Computed values

When NiCu2In (space group F-43m, cubic) (lattice fixed to that of NiCu2Al) is calculated with DFT (PBEsol), the density of electronic states g(E) within roughly 0.2 eV on either side of the Fermi level is 0.364 states/eV per atom, the average Fermi velocity is 9.014 10⁵ m/s, the highest spin magnetic moment among all atomic sites is 0.000 μ_B, the direction-averaged Drude plasma frequency is 8.347 eV and the direction-averaged ρλ is 6.525 10⁻¹⁶ Ω m².
We ran AM05 on alpha-tin (space group Fd-3m, cubic) (ε_[110] = -1.6%, uniaxial) and found that its mean atomic volume is 35.0 Å³/atom. Experimentally, unstrained Sn (Fd-3m) has a volume of 34.19 Å³/atom (diffraction).
When zinc blende aluminum phosphide is calculated with DFT (PBE), the orientationally averaged effective hole mass (harmonic average) is 0.347 m_0.
We ran DFT (PBE) on LaZn (space group Pm-3m) (-0.5% biaxial strain in the (110) plane) and found that its density of electronic states g(E) within roughly 0.2 eV on either side of the Fermi level is 0.994 states/eV per atom and its average Fermi velocity is 4.452 10⁵ m/s.
When half-Heusler lithium zinc arsenide is calculated with HSE06 hybrid DFT, the calculated bandgap is 1.66 eV. Experimentally, LiZnAs (F-43m) has a band gap of 1.5 eV (direct).
We ran PET-OMAD-S (machine-learned potential) on MgCd2S3 (space group I-4m2, tetragonal) and found that its mean atomic volume is 24.0 Å³/atom.
We ran r2SCAN meta-GGA on In2AlN3 (space group I-4m2, tetragonal) (uniaxially strained by +3.6% along [001], zero transverse strain) and found that its calculated bandgap is 0.71 eV.
When HfMoC (space group R3m, rhombohedral) is calculated with PET-OMAD-S (machine-learned potential), the lowest zone-center optical phonon frequency (negative if imaginary) is 158.6 cm-1.
We ran WC on nickeline (nickel arsenide) (pressurized to 15 GPa) and found that its calculated bandgap is 0.00 eV. In experiments on NiAs (niccolite, P63/mmc) at ambient pressure, the band gap is 0 eV (metallic, no gap).
When palladium (+0.75% (001) biaxial strain) is calculated with PET-MAD-S 1.6 (machine-learned potential), the mean atomic volume is 14.9 Å³/atom. Measurements on unstrained Pd (Fm-3m) find a volume of 14.75 Å³/atom (diffraction).
We ran DFT (PBEsol) on W5Nb3 (space group R32) and found that its C33 is 324.6 GPa, its C44 is 118.3 GPa, its Poisson's ratio (Hill) is 0.366, its polycrystalline longitudinal elastic wave velocity vl is 4.923 km/s, its transverse wave speed cT in a polycrystalline solid is 2.264 km/s and its ΘD (elastic) is 297.8 K.
We ran r2SCAN meta-GGA on C15 ZrMo2 (space group Fd-3m, cubic) (pressurized to 5 GPa) and found that its mean atomic volume is 17.8 Å³/atom. When ZrMo2 (Fd-3m) at ambient pressure is measured, the volume is 18.20 Å³/atom (diffraction).